{"compound": "RuNiSi4", "space_group": "No. 123", "method": "MACE-MPA-0 (machine-learned potential)", "remark": "doubtful: it relaxed to a cell whose proportions differ from the given one's by over 8%", "modulus of rigidity (Hill average) [GPa]": 27.01, "E_VRH [GPa]": 76.89, "elastic stiffness coefficient c11 [GPa]": 226.7, "elastic stiffness coefficient c12 [GPa]": 122.0, "elastic stiffness coefficient c13 [GPa]": 151.0, "elastic stiffness coefficient c33 [GPa]": 207.1}
{"compound": "KGaF4 (potassium tetrafluorogallate)", "space_group": "No. 119", "method": "PET-MAD-S 1.6+D3(BJ) (machine-learned potential)", "modulus of rigidity (Hill average) [GPa]": 16.30, "E_VRH [GPa]": 41.54, "elastic stiffness coefficient c11 [GPa]": 60.21, "elastic stiffness coefficient c12 [GPa]": 21.45, "elastic stiffness coefficient c13 [GPa]": 19.06, "elastic stiffness coefficient c33 [GPa]": 41.07}
{"compound": "Al4PAs2Sb", "space_group": "No. 121", "method": "PBE", "modulus of rigidity (Hill average) [GPa]": 39.19, "E_VRH [GPa]": 97.79, "elastic stiffness coefficient c11 [GPa]": 101.2, "elastic stiffness coefficient c12 [GPa]": 46.02, "elastic stiffness coefficient c13 [GPa]": 46.53}
{"compound": "ZnGe2SnO5", "space_group": "No. 156", "method": "r2SCAN+rVV10", "modulus of rigidity (Hill average) [GPa]": 16.98, "E_VRH [GPa]": 46.26, "elastic stiffness coefficient c11 [GPa]": 192.1, "elastic stiffness coefficient c12 [GPa]": 125.8, "elastic stiffness coefficient c13 [GPa]": 18.42, "elastic stiffness coefficient c33 [GPa]": 30.78}
{"compound": "CdGeTi2O6", "space_group": "R3", "method": "PBE", "modulus of rigidity (Hill average) [GPa]": 30.83, "E_VRH [GPa]": 84.44, "elastic stiffness coefficient c11 [GPa]": 214.4, "elastic stiffness coefficient c12 [GPa]": 108.0, "elastic stiffness coefficient c13 [GPa]": 73.91}
{"compound": "Ag2HgSiTe4", "space_group": "No. 121", "method": "SevenNet-0 (machine-learned potential)", "modulus of rigidity (Hill average) [GPa]": 8.26, "E_VRH [GPa]": 23.11, "elastic stiffness coefficient c11 [GPa]": 44.34, "elastic stiffness coefficient c12 [GPa]": 32.64, "elastic stiffness coefficient c13 [GPa]": 35.43, "elastic stiffness coefficient c33 [GPa]": 47.09}
{"compound": "Mg2Zn2S3Se", "space_group": "P3m1", "method": "PET-OMat-S (machine-learned potential)", "modulus of rigidity (Hill average) [GPa]": 22.42, "E_VRH [GPa]": 59.55, "elastic stiffness coefficient c11 [GPa]": 91.29, "elastic stiffness coefficient c12 [GPa]": 45.40, "elastic stiffness coefficient c13 [GPa]": 35.86, "elastic stiffness coefficient c33 [GPa]": 102.5}
{"compound": "FeGa2", "space_group": "P4/mmm", "method": "MACE-MPA-0 (machine-learned potential)", "modulus of rigidity (Hill average) [GPa]": 42.54, "E_VRH [GPa]": 110.5, "elastic stiffness coefficient c11 [GPa]": 153.2, "elastic stiffness coefficient c12 [GPa]": 51.71, "elastic stiffness coefficient c13 [GPa]": 67.20, "elastic stiffness coefficient c33 [GPa]": 144.3}
{"compound": "CdZnP4", "space_group": "F222", "system": "on the lattice of CdZnAs4", "method": "PBE", "modulus of rigidity (Hill average) [GPa]": 19.45, "E_VRH [GPa]": 45.18, "νH": 0.162, "polycrystalline longitudinal sound velocity [km/s]": 3.730, "transverse acoustic velocity vT in polycrystalline form [km/s]": 2.369}
{"compound": "SiGe", "space_group": "No. 51", "method": "PET-OMAD-S (machine-learned potential)", "modulus of rigidity (Hill average) [GPa]": 45.08, "E_VRH [GPa]": 113.0}
{"compound": "LaH2F", "space_group": "No. 123", "method": "PET-MAD-S 1.6 (machine-learned potential)", "modulus of rigidity (Hill average) [GPa]": 18.54, "E_VRH [GPa]": 48.69, "elastic stiffness coefficient c11 [GPa]": 110.2, "elastic stiffness coefficient c12 [GPa]": 5.46, "elastic stiffness coefficient c13 [GPa]": -9.26, "elastic stiffness coefficient c33 [GPa]": 209.1}
{"compound": "ScTiInC", "space_group": "No. 187", "method": "PET-OMat-S (machine-learned potential)", "modulus of rigidity (Hill average) [GPa]": 65.47, "E_VRH [GPa]": 160.3, "elastic stiffness coefficient c11 [GPa]": 208.8, "elastic stiffness coefficient c12 [GPa]": 67.68, "elastic stiffness coefficient c13 [GPa]": 33.17, "elastic stiffness coefficient c33 [GPa]": 191.5}
{"compound": "Ga5AlN6", "space_group": "No. 146", "method": "GFN1-xTB (tight binding)", "modulus of rigidity (Hill average) [GPa]": 52.00, "E_VRH [GPa]": 132.5, "elastic stiffness coefficient c11 [GPa]": 174.4, "elastic stiffness coefficient c12 [GPa]": 64.80, "elastic stiffness coefficient c13 [GPa]": 50.40, "elastic stiffness coefficient c33 [GPa]": 199.2}
{"compound": "AlB2-type scandium diboride", "method": "PET-OMAD-S (machine-learned potential)", "modulus of rigidity (Hill average) [GPa]": 181.2, "E_VRH [GPa]": 405.8, "elastic stiffness coefficient c11 [GPa]": 472.1, "elastic stiffness coefficient c12 [GPa]": 53.68, "elastic stiffness coefficient c13 [GPa]": 60.22, "elastic stiffness coefficient c33 [GPa]": 328.7, "expt.": "Young's modulus 480 GPa (experiment quoted from Levchenko et al.)"}
{"compound": "RbAlO2 (rubidium aluminate)", "space_group": "No. 227", "method": "LAK", "modulus of rigidity (Hill average) [GPa]": 47.94, "E_VRH [GPa]": 124.5, "elastic stiffness coefficient c11 [GPa]": 130.6, "elastic stiffness coefficient c12 [GPa]": 89.43, "elastic stiffness coefficient c44 [GPa]": 83.45}
{"compound": "GeSi5C6", "space_group": "P3m1", "system": "on the lattice of SnSi5C6", "method": "PBEsol", "modulus of rigidity (Hill average) [GPa]": 168.1, "E_VRH [GPa]": 379.6, "elastic stiffness coefficient c11 [GPa]": 416.7, "elastic stiffness coefficient c12 [GPa]": 71.88, "elastic stiffness coefficient c13 [GPa]": 27.31}
{"compound": "Li2BiSbF12", "space_group": "No. 2", "method": "PBEsol", "modulus of rigidity (Hill average) [GPa]": 17.34, "E_VRH [GPa]": 40.06, "νH": 0.155, "polycrystalline longitudinal sound velocity [km/s]": 3.074, "transverse acoustic velocity vT in polycrystalline form [km/s]": 1.963}
{"compound": "tetragonal palladium sulfide", "method": "PBE", "modulus of rigidity (Hill average) [GPa]": 32.33, "E_VRH [GPa]": 88.55, "elastic stiffness coefficient c11 [GPa]": 159.9, "elastic stiffness coefficient c12 [GPa]": 88.19, "elastic stiffness coefficient c13 [GPa]": 85.50, "elastic stiffness coefficient c33 [GPa]": 181.3}
{"compound": "Sr2PtSeO6", "space_group": "No. 12", "method": "PBEsol", "modulus of rigidity (Hill average) [GPa]": 30.55, "E_VRH [GPa]": 79.15, "νH": 0.295, "polycrystalline longitudinal sound velocity [km/s]": 4.150, "transverse acoustic velocity vT in polycrystalline form [km/s]": 2.237}
{"compound": "Mn (manganese)", "space_group": "No. 229", "method": "MEAM (force field)", "remark": "not the ground state", "modulus of rigidity (Hill average) [GPa]": 39.73, "E_VRH [GPa]": 108.7, "elastic stiffness coefficient c11 [GPa]": 153.6, "elastic stiffness coefficient c12 [GPa]": 127.9, "elastic stiffness coefficient c44 [GPa]": 80.75, "expt.": "Mn (I-43m): shear modulus 76 GPa; Mn (complex cubic, I-43m): Young's modulus 191 GPa (polycrystal)"}
{"compound": "Cs2SeBr6 (cesium hexabromoselenate)", "space_group": "No. 225", "method": "PBEsol", "modulus of rigidity (Hill average) [GPa]": 6.66, "E_VRH [GPa]": 16.77, "elastic stiffness coefficient c11 [GPa]": 18.17, "elastic stiffness coefficient c12 [GPa]": 8.34, "elastic stiffness coefficient c44 [GPa]": 8.16}
{"compound": "LiMg2Cd3O8", "space_group": "No. 160", "method": "SevenNet-0 (machine-learned potential)", "modulus of rigidity (Hill average) [GPa]": 24.20, "E_VRH [GPa]": 65.96, "elastic stiffness coefficient c11 [GPa]": 119.3, "elastic stiffness coefficient c12 [GPa]": 68.84, "elastic stiffness coefficient c13 [GPa]": 59.86, "elastic stiffness coefficient c33 [GPa]": 109.0}
{"compound": "TaSbO5", "space_group": "P1", "system": "P1 order with 67% unlike pairs", "method": "MACE-MPA-0 (machine-learned potential)", "modulus of rigidity (Hill average) [GPa]": 81.17, "E_VRH [GPa]": 211.9, "highest Gamma-point phonon wavenumber of the calculated cell [1/cm]": 918.4, "νH": 0.305, "polycrystalline longitudinal sound velocity [km/s]": 6.739, "transverse acoustic velocity vT in polycrystalline form [km/s]": 3.567}
{"compound": "NaCaP", "space_group": "No. 189", "method": "PET-OMAD-S+D3(BJ) (machine-learned potential)", "modulus of rigidity (Hill average) [GPa]": 36.70, "E_VRH [GPa]": 88.01, "elastic stiffness coefficient c11 [GPa]": 92.42, "elastic stiffness coefficient c12 [GPa]": 25.40, "elastic stiffness coefficient c13 [GPa]": 24.60, "elastic stiffness coefficient c33 [GPa]": 105.2}